Calculated properties

compound  space group  system  functional  remark  result  experiment
thortveitite-type Mg₂As₂O₇  -  P_{As}, 1/6 substitution  HSE06+D3(BJ)-ATM  -  calculated maximum bandgap in the neighbourhood of the Fermi energy 5.277 eV; calculated HOMO-LUMO energy gap ΔE_HL 5.277 eV  -
ordered W₀.₅Mo₀.₅S₁.₂₅Se₀.₇₅  P3m1  W_{Mo}⁰ (site 1 of 2), supercell size: 36 atoms  HSE06@PBE  -  calculated maximum bandgap in the neighbourhood of the Fermi energy 0.950 eV; calculated HOMO-LUMO energy gap ΔE_HL 0.950 eV  -
GeSi2N4  Pm  -  GFN1-xTB (tight binding)  -  calculated maximum bandgap in the neighbourhood of the Fermi energy 3.733 eV; calculated HOMO-LUMO energy gap ΔE_HL 3.733 eV  -
Sr2LaFeO6  R-3  Ba substituting for Sr, 1 in 6  PBE0  -  calculated maximum bandgap in the neighbourhood of the Fermi energy 2.640 eV; calculated HOMO-LUMO energy gap ΔE_HL 2.640 eV; net spin magnetic moment per cell 9 μ_B; maximum local spin moment 3.028 μ_B  -
Ga3PAsSb  Imm2  -  PBE0@PBE  -  calculated maximum bandgap in the neighbourhood of the Fermi energy 1.625 eV; calculated HOMO-LUMO energy gap ΔE_HL 1.625 eV  -
Cu4InGa3O8  P2/m  -  HSE03  -  calculated maximum bandgap in the neighbourhood of the Fermi energy 1.907 eV; calculated HOMO-LUMO energy gap ΔE_HL 1.907 eV  -
Mg2Cd4Zn4TeS9  R3m  middle pair  DFT (LDA)  doubtful: the cells may differ in a second way, such as a distortion that only some of them made, so their differences needn't come from the stated change  calculated maximum bandgap in the neighbourhood of the Fermi energy 1.215 eV; calculated HOMO-LUMO energy gap ΔE_HL 1.215 eV  -
CuAu-ordered Al₀.₅In₀.₅As  P4̄m2  Ga_{In}, 1/8 substitution  optB88-vdW  -  calculated maximum bandgap in the neighbourhood of the Fermi energy 0.843 eV; calculated HOMO-LUMO energy gap ΔE_HL 0.843 eV  -
ordered Cd₀.₂Zn₀.₈S₀.₈Se₀.₂  Cm  -  HSE06@PBE  -  calculated maximum bandgap in the neighbourhood of the Fermi energy 1.565 eV; calculated HOMO-LUMO energy gap ΔE_HL 1.565 eV  -
gallium nitride (GaN)  -  V_{Ga}⁰, supercell size: 36 atoms  HSE06@PBE  -  calculated maximum bandgap in the neighbourhood of the Fermi energy 1.404 eV; calculated HOMO-LUMO energy gap ΔE_HL 0.477 eV; net spin magnetic moment per cell 2.98 μ_B; maximum local spin moment 0.233 μ_B  undoped GaN (wurtzite, P63mc): band gap 3.4 eV (optical)
potassium platinum carbide (K₂PtC₂)  P3̄m1  N_{C}, 1/12 substitution  rVV10  -  calculated maximum bandgap in the neighbourhood of the Fermi energy 0.622 eV; calculated HOMO-LUMO energy gap ΔE_HL 0.000 eV  -
ordered Hf₀.₅Zr₀.₅S₂  P2/m  Sᵢ⁰, supercell size: 24 atoms  optB88-vdW  -  calculated maximum bandgap in the neighbourhood of the Fermi energy 1.131 eV; calculated HOMO-LUMO energy gap ΔE_HL 1.131 eV  -
scandium indium gallium nitride (Sc₃InGa₂N₆)  Cm  V_{Sc}⁰ (site 2 of 3), supercell size: 24 atoms  PBE+D2  doubtful: the moment doesn't fit the electron count, so bands are partly filled on this k-mesh  calculated maximum bandgap in the neighbourhood of the Fermi energy 1.413 eV; calculated HOMO-LUMO energy gap ΔE_HL 0.000 eV  -
barium tin titanium oxide (Ba₂SnTiO₆)  Fm3̄m  Hf_{Sn}, 1/4 substitution  DFT-PBE  -  calculated maximum bandgap in the neighbourhood of the Fermi energy 2.664 eV; calculated HOMO-LUMO energy gap ΔE_HL 2.664 eV  -
ordered In₀.₇₅Ga₀.₂₅Se₀.₇₅S₀.₂₅  P3m1  (0001) biaxial strain ε_∥ = -2%, ordered-cell indexing  DFT-HSE06  -  calculated maximum bandgap in the neighbourhood of the Fermi energy 1.672 eV; calculated HOMO-LUMO energy gap ΔE_HL 1.672 eV  -
alumotantite (TaAlO₄)  -  -  HSE06@PBE  -  calculated maximum bandgap in the neighbourhood of the Fermi energy 5.301 eV; calculated HOMO-LUMO energy gap ΔE_HL 5.301 eV  -